Simulation summary

compound  symmetry  case  method  remark  result  lab value
Ba$_{2}$ZrTiO$_{6}$  No. 123  under 2 GPa pressure  PET-OMat-S (machine-learned potential)  -  V/N 14.0 A^3/atom  -
α-cristobalite GeO$_{2}$  -  -  LAK  doubtful: the cell may not be fully relaxed  V/N 14.8 A^3/atom  GeO2 (P42/mnm): volume 9.26 Å³/atom (diffraction)
MoSe$_{2}$  -  2D form, both in-plane lattice constants changed by +1%  CHGNet 0.3.0 (machine-learned potential)  without LO-TO splitting  ω$_{max}$(Γ) 283 cm^-1  -
Ge$_{2}$Si$_{5}$C$_{5}$  No. 8  -  PBE  -  minimum distance from Ge to its nearest neighbors 2.033 Å; maximum distance from Ge to its first-shell neighbors 2.313 Å  -
TiBr$_{2}$  No. 225  -  PBEsol  -  V/N 23.1 A^3/atom  -
Ca$_{2}$AuAs  No. 225  +1.5% biaxial strain parallel to (110)  PBEsol  without LO-TO splitting  ω$_{max}$(Γ) 196 cm^-1  -
BaSb$_{2}$O$_{6}$  No. 162  -  PBE  -  computed band gap E$_{g}$ 3.03 eV  -
SnSi$_{3}$CGe$_{3}$  No. 160  -  GFN1-xTB (tight binding)  -  elastic stiffness c44 22.65 GPa; Poisson's ratio (Hill) 0.366; H$_{V}$ (empirical estimate) 4.036 GPa; longitudinal sound velocity v$_{l}$ (polycrystalline) 5.348 km/s; transverse sound velocity v$_{t}$ of the polycrystalline aggregate 2.459 km/s; Debye temperature (elastic) 302.3 K  -
ordered PbCl$_{0.4}$Br$_{1.6}$  No. 85  -  PBEsol  -  Hill shear modulus 13.36 GPa; isotropic Young's modulus in the Voigt–Reuss–Hill (VRH) scheme 35.33 GPa; elastic stiffness c11 62.52 GPa; elastic stiffness c12 30.46 GPa; elastic stiffness c13 22.84 GPa  -
Ag$_{6}$MnV$_{2}$F$_{18}$  No. 2  -  PBE+U  -  heat of formation -2.18 eV atom⁻¹  -
ordered W$_{0.8}$Mo$_{0.2}$N  No. 38  -  PBE  -  maximum distance from Mo to its first-shell neighbors 2.238 Å  -
LaF3  Pnma  +0.5% uniaxial strain along [100]  PET-OMat-S (machine-learned potential)  -  V/N 14.6 A^3/atom  unstrained LaF3 (P-3c1): volume 13.74 Å³/atom (diffraction)
BiNiO$_{3}$  No. 99  -  RPBE  -  N(E) within ~0.2 eV of E$_{F}$ 0.336 states/eV per atom  -
KCoF$_{3}$  No. 123  +1.6% uniaxial strain parallel to [110]  MACE-MPA-0 (machine-learned potential)  -  V/N 14.4 A^3/atom  unstrained KCoF3 (Pm-3m): volume 13.49 Å³/atom (diffraction)
Ga$_{2}$AlP$_{3}$  No. 156  -  revPBE  -  computed band gap E$_{g}$ 1.71 eV  -
K$_{2}$SbNbO$_{6}$  No. 225  -  PBE  -  electron effective mass 0.34 m₀  -
AuInSn$_{2}$  No. 164  -  rev-vdW-DF2  doubtful: it includes the strain energy of another functional's geometry  heat of formation -0.07 eV atom⁻¹  -
ordered CGe$_{0.5}$Si$_{2.5}$  No. 8  -  PBE  -  N(E) within ~0.2 eV of E$_{F}$ 0.245 states/eV per atom  -
Sn$_{3}$PbGe$_{4}$Si$_{4}$  No. 8  -0.5% uniaxial strain parallel to [010]  GFN1-xTB (tight binding)  -  ΔE vs. the undeformed cell 0.131 meV/atom; uniaxial stress (tension positive) -0.352 GPa  -
ordered Sn$_{0.5}$Ge$_{0.5}$O$_{2}$  No. 65  +2.4% uniaxial strain parallel to [010]  PBEsol  -  maximum distance from Ge to its first-shell neighbors 1.950 Å; mean lateral strain ε$_{lat}$ -0.191 %  -
SrNbSbS$_{6}$  No. 149  +3% uniaxial strain parallel to [0001]  PBEsol  -  V/N 25.2 A^3/atom  -
Cu$_{2}$O  No. 166  +2.4% strain along the [1$\bar{1}$00] axis, no transverse cell relaxation  PBEsol  without LO-TO splitting  ω$_{max}$(Γ) 645 cm^-1  unstrained Cu2O (cuprite, Pn-3m): highest zone-centre phonon 605 cm⁻¹ (single crystal, infrared reflectance with Kramers-Kronig transformation)
VAu4  I4/m  -1.2% biaxial strain in the (110) plane  PBE  -  c-axis lattice parameter 3.995 Å; calculated density 16.35 g/cm3; average nearest-neighbor distance 2.830 Å; minimum distance from V to its nearest neighbors 2.837 Å; maximum distance from V to its first-shell neighbors 2.953 Å; strain component in the direction normal to (110) 1.610 %  unstrained VAu4 (Ni4Mo type, I4/m): a = 6.4, c = 3.98 Å
FeCo$_{7}$  No. 123  -  PBEsol  -  V/N 10.5 A^3/atom  -